DFT results

Compound  Space group  Case  Method  Remark  Result  lab value
trigonal AgAlS2(11-20) slab  #156  8.7 Å thick layer  PBE  -  conduction band minimum below the vacuum level 4.44 eV  -
tetragonal In4GaPAs4(100) slab  #119  6.3 Å thick layer  MACE-MPA-0 (machine-learned potential)  -  specific surface energy 0.51 J/m2  -
hexagonal CrNi3(11-20) slab  #187  4.9 Å thick layer  MEAM (force field)  -  specific surface energy 1.98 J/m2  -
monoclinic Mn3As2  #12  -  PBEsol  -  lattice parameter along the a axis 12.34 Å; lattice constant b 3.473 Å; lattice parameter c 8.215 Å; ρ_calc 7.857 g/cm^3; average nearest-neighbor distance ⟨dNN⟩ 2.412 Å; interaxial angle β in the conventional cell 130.9 deg  a = 13.167, b = 3.681, c = 8.988 Å (monoclinic, room-temperature stable, 250 K, neutron powder diffraction, on the paper's own axes)
monoclinic Na4SiGeS6  #8  -  PBE  -  ρ_calc 2.116 g/cm^3; average nearest-neighbor distance ⟨dNN⟩ 2.378 Å; lattice parameter along the a axis 7.786 Å; lattice constant b 13.14 Å; lattice parameter c 5.908 Å; interaxial angle β in the conventional cell 90.23 deg  -
ZrTe2  P-3m1  neutral Li interstitial, 27-atom cell  PBE  -  density of states within about 0.4 eV of the Fermi energy 0.353 states/eV per atom  -
hexagonal Ba3BAsO3  #194  neutral boron-on-arsenic antisite defect, 32 atoms per supercell  PBE  -  average displacement of first-nearest-neighbor atoms away from the defect site -0.066 Å; maximum change in position of a host atom 0.154 Å  -
monoclinic TiTaSi4  #5  -  LDA  -  density of states within about 0.4 eV of the Fermi energy 0.412 states/eV per atom  -
IrPtAl3  P3m1  -  LDA  -  density of states within about 0.2 eV of the Fermi energy 0.346 states/eV per atom  -
columbite TiO2  -  substitutional gallium on the titanium site, doped with 25% gallium  MS2  -  total spin moment per cell 1 Bohr magnetons; largest single-site spin moment (m_max) 0.284 Bohr magnetons  -
Ta2Si  I4/mcm  (101) surface, 7.9 Å film  SevenNet-0 (machine-learned potential)  -  specific surface energy 2.47 J/m2  -
cubic Sr4Te3Se  #221  -  PBE  -  mean atomic volume 36.3 Å^3/atom  -
Ag2Al3  -  (001)-oriented slab, roughly 10 angstroms thick, using the ordered phase's crystallographic axes, outermost aluminum atoms replaced by gallium  revPBE  -  calculated bandgap 0.00 eV  -
tetragonal CdFe2O4  #141  substitutional aluminum on the iron site, on 1 of 8 sublattice sites  PBEsol  -  total spin moment per cell 4.995 Bohr magnetons; largest single-site spin moment (m_max) 3.734 Bohr magnetons  -
NaCoF4  Cmmm  O substituting for F (next to 1 Co), 6.25% O  PBEsol  -  lattice parameter along the a axis 6.852 Å; lattice constant b 7.122 Å; lattice parameter c 3.115 Å; average distance from the dopant atom to the nearest neighboring atom 1.607 Å; lattice volume change on a per-atom basis -0.675 %  -
orthorhombic Hg2ZnTe3  #44  -  r2SCAN  doubtful: the gap is so narrow that the bands may be inverted  electron effective mass 0.02 m0  -